Ti3VC2P2 (space group P-3m1)
functional: r2SCAN-L
calculated energy gap: 0.00 eV

Y-Ir-Co compound Y2IrCo3 (space group R-3m, no. 166)
functional: r²SCAN
magnetic moment: 0.66 μ_B/atom

SrZrSe3 (strontium zirconium selenide) (space group Pnma, no. 62), uniaxially strained by -0.5% along [001]
functional: r²SCAN
a: 9.062 Å
cell length b: 3.992 Å
lattice parameter c: 14.50 Å
mass density: 5.264 g/cm3
⟨dNN⟩: 2.754 Å
shortest Sr–neighbor distance in the first coordination shell: 3.181 Å

Hf-Zr-Ag compound HfZrAg (space group P4/mmm, no. 123)
functional: PET-MAD-S 1.6 (machine-learned potential)
modulus of rigidity (Hill average): 44.84 GPa
isotropic Young's modulus in the Voigt–Reuss–Hill (VRH) scheme: 117.1 GPa
energy relative to the P4/nmm phase: 1.54 meV per atom
ν_VRH: 0.305
polycrystalline longitudinal elastic wave velocity vl: 4.002 km s⁻¹
speed of sound (shear waves, polycrystal): 2.119 km s⁻¹

MgCuSTe (space group P4/mmm), at 3 GPa
functional: r²SCAN
refractive index at a wavelength of 589 nm: 1.110
imaginary refractive index (589 nm): 0.901
refractive index at a wavelength of 193 nm: 2.100
imaginary refractive index (193 nm): 1.752

In2Al2Ga2Te5Se (space group Cm, no. 8), uniaxially strained by +3% along [010]
functional: r2SCAN+D3(BJ)
volume per atom: 32.1 A^3/atom

RuAgF6 (ruthenium silver fluoride) (space group P-31c, no. 163)
functional: r2SCAN+D3(BJ)
magnetic moment: 0.38 μ_B/atom

Co2OS (space group I-42d)
functional: HSE
remark: not the ground state; doubtful
calculated energy gap: 0.00 eV

Nb-Co-Ti compound NbCo6Ti5 (space group Cmmm, no. 65), at p = 8 GPa
functional: r²SCAN
calculated energy gap: 0.00 eV

Y2LuHf3Ir6 (space group Immm)
functional: MACE-MPA-0 (machine-learned potential)
volume per atom: 18.8 A^3/atom

AlSiO3 (space group P-31m), +2% uniaxial strain along [1-100], other dimensions held
functional: GGA-PBEsol
calculated direct gap Eg,dir: 5.035 eV

Pt-Ag compound PtAg (space group R-3m, no. 166)
functional: r²SCAN
a: 2.797 Å
lattice parameter c: 28.44 Å
mass density: 15.66 g/cm3
⟨dNN⟩: 2.797 Å
shortest Ag–neighbor distance in the first coordination shell: 2.797 Å
longest Ag–neighbour distance in the first coordination sphere: 2.903 Å

Cr-Mg compound Cr4Mg (space group I4/m, no. 87), fixed Cr4Al cell
functional: GGA-PBEsol
N(E) within ~0.2 eV of EF: 0.818 states/eV per atom
modulus of rigidity (Hill average): 73.58 GPa
isotropic Young's modulus in the Voigt–Reuss–Hill (VRH) scheme: 199.8 GPa
c11: 317.8 GPa
c12: 203.6 GPa
c13: 166.2 GPa

V2Se3 (space group C2/m), +1.6% uniaxial strain along [010]
functional: rVV10
volume per atom: 20.4 A^3/atom

Sn3Sc2Se6 (tin scandium selenide) (space group P-31m, no. 162)
functional: MACE-MPA-0 (machine-learned potential)
volume per atom: 27.7 A^3/atom

Sr2MgTe3 (space group P-3m1), P-3m1 order with 33% unlike pairs
functional: WC
calculated energy gap: 1.64 eV

NaCuHgSiS4 (space group I-4, no. 82)
functional: r²SCAN
hole effective mass (harmonic mean over directions): 1.757 m0

Ru-Al compound Ru7Al (space group Fm-3m, no. 225)
functional: r²SCAN
a: 7.586 Å
mass density: 11.18 g/cm3
⟨dNN⟩: 2.682 Å
shortest Ru–neighbor distance in the first coordination shell: 2.682 Å
longest Ru–neighbour distance in the first coordination sphere: 2.682 Å

FrKScAgCl6 (space group F-43m)
functional: RS-DDH
lowest photon energy hν with α ≥ 10 μm⁻¹: 6.761 eV
optical reflectance for 589 nm light: 6.851 %
refractive index at a wavelength of 589 nm: 1.709
imaginary refractive index (589 nm): 0.000
refractive index at a wavelength of 193 nm: 2.055
imaginary refractive index (193 nm): 0.111

Ir-Ag-Cu compound Ir2Ag3Cu2 (space group C2/m, no. 12), fixed Co2Ag3Cu2 cell
functional: GGA-PBEsol
N(E) within ~0.2 eV of EF: 0.883 states/eV per atom

VPd3 (space group Pm-3m), +0.5% biaxial strain in the (001) plane
functional: GGA-PBEsol
N(E) within ~0.2 eV of EF: 1.173 states/eV per atom
spin polarization ratio near the Fermi energy: 88.43 %
highest spin magnetic moment among all atomic sites: 1.275 Bohr magnetons
strain energy Es: 0.544 meV per atom
mean in-plane stress (negative in compression): 1.382 GPa

Fe4Ga3Ge (iron gallium germanide) (space group R3, no. 146)
functional: MACE-MPA-0 (machine-learned potential)
remark: without LO-TO splitting
top zone-centre optical mode: 267 cm^-1

C6H2Br2N2O (space group P212121)
functional: r2SCAN+D3(BJ)
hole effective mass (harmonic mean over directions): 5.354 m0

Ca2NiN2 (calcium nickel nitride) (space group C2/m, no. 12)
functional: GGA-PBEsol
volume per atom: 14.7 A^3/atom
experimental value: Ca2NiN2 (I4/mmm): volume = 15.56 Å³/atom (297 K, diffraction)